Computed values

[DFT (PBE)] tetragonal NdTiO2S (P4/mmm): mean atomic volume = 15.2 Å³/atom
[DFT (PBEsol)] ScIr6AsP3 (P-6) (remark: doubtful: it includes the strain energy of another functional's geometry): E_form = -0.54 eV per atom
[DFT (PBEsol)] InPt (Pm-3m): average DOS within approximately ±0.2 eV of the Fermi level = 0.371 states/eV per atom, average vF = 9.820 10⁵ m/s
[MACE-MPA-0 (machine-learned potential)] cubic Li3Ga intermetallic (Fm-3m), with the lattice vectors of Li3Ag (remark: without LO-TO splitting): highest phonon wavenumber at q = 0 (without LO–TO splitting) = 345 cm-1
[DFT (PBEsol)] NaAu2 (Fd-3m), at 7.5 GPa: mean atomic volume = 18.7 Å³/atom [experimental value: NaAu2 (Fd-3m) at ambient pressure: volume 20.16 Å³/atom (diffraction)]
[LAK] monoclinic VTi3Si2Ge2 (Pm) (remark: doubtful: it includes the strain energy of another functional's geometry): E_form = -0.51 eV per atom
[WC] As2SeTe2 (R3m) (remark: doubtful: it includes the strain energy of another functional's geometry): energy difference ΔE with respect to the C2/m phase = -45.71 meV atom⁻¹
[PBE+U] rhombohedral RbFeP3O9 (R3): net spin moment = 0.29 μB/atom